{"compound": "Cr2Tl", "space_group": "I4/mmm", "system": "+1.5% uniaxial strain along [001], other dimensions held", "method": "r2SCAN", "remark": "without LO-TO splitting", "highest zone-center phonon frequency [cm⁻¹]": 336}
{"compound": "w-BN", "space_group": "P63mc", "system": "-1.6% biaxial strain in the (11-20) plane", "method": "PBEsol", "mean electron effective mass [electron masses]": 0.40}
{"compound": "ordered Mg0.4Zn0.6O", "space_group": "R3m", "method": "PET-MAD-S 1.6 (machine-learned potential)", "volume [Å³ per atom]": 11.8}
{"compound": "LiLaSb2O7", "space_group": "I-4m2", "system": "-1.5% (001) biaxial strain", "method": "LDA", "calculated band gap [eV]": 0.43}
{"compound": "Zn3In2", "space_group": "R-3m", "method": "PET-OMat-S (machine-learned potential)", "formation energy [eV per atom]": 0.07}
{"compound": "NiAl", "space_group": "Pnma", "method": "PW91", "formation energy [eV per atom]": -0.58, "experimental value": "NiAl (CsCl type, Pm-3m): formation enthalpy = -28.3 kcal/mol (298 K)"}
{"compound": "Eu8CoGa3", "space_group": "P63mc", "method": "PBE+U", "net magnetic moment [μB per atom]": 4.89}
{"compound": "Bi", "space_group": "P4/nmm", "method": "r2SCAN+D3(BJ)", "remark": "doubtful", "volume [Å³ per atom]": 33.8, "experimental value": "Bi (R-3m): volume = 35.39 Å³/atom (diffraction)"}
{"compound": "SrTaNO2", "space_group": "Pmm2", "method": "HSE06@PBE", "calculated band gap [eV]": 2.10, "experimental value": "SrTaNO2 (tetragonal perovskite, I4/mcm): band gap = 2.1 eV (powder, diffuse reflectance)"}
{"compound": "ordered KBr0.5I0.5", "space_group": "P4/mmm", "method": "CHGNet 0.3.0 (machine-learned potential)", "volume [Å³ per atom]": 36.8}
{"compound": "Li2FeO2", "space_group": "P-3m1", "method": "PBEsol", "density [g/cm³]": 3.962, "mean distance to the nearest neighbour [Å]": 1.938, "lattice constant a [Å]": 3.070, "lattice constant c [Å]": 5.224, "mean distance from the Fe site to its 6 nearest neighbours [Å]": 2.178}
{"compound": "NbMo3", "space_group": "P4/mmm", "method": "SevenNet-0 (machine-learned potential)", "formation energy [eV per atom]": -0.14}
{"compound": "Ga5ScN6", "space_group": "P3m1", "method": "r2SCAN", "calculated band gap [eV]": 2.27}
{"compound": "ScSb3Se4Te2", "space_group": "R3m", "system": "(0001) biaxial strain, ε∥ = +1%, ε⊥ = 0", "method": "LDA", "calculated smallest direct gap [eV]": 0.502}
{"compound": "Hf4S2Se3Te3", "space_group": "P3m1", "system": "-1% uniaxial strain along [1-100]", "method": "PBE+D3(BJ)", "lattice constant a [Å]": 3.717, "lattice constant c [Å]": 25.00, "density [g/cm³]": 7.710, "mean distance to the nearest neighbour [Å]": 2.666, "shortest distance from Hf to its first shell of neighbours [Å]": 2.521, "longest distance from Hf to its first shell of neighbours [Å]": 2.878}
{"compound": "MnTlOF3", "space_group": "P21", "method": "r2SCAN", "largest spin moment on one atom [μB]": 4.110}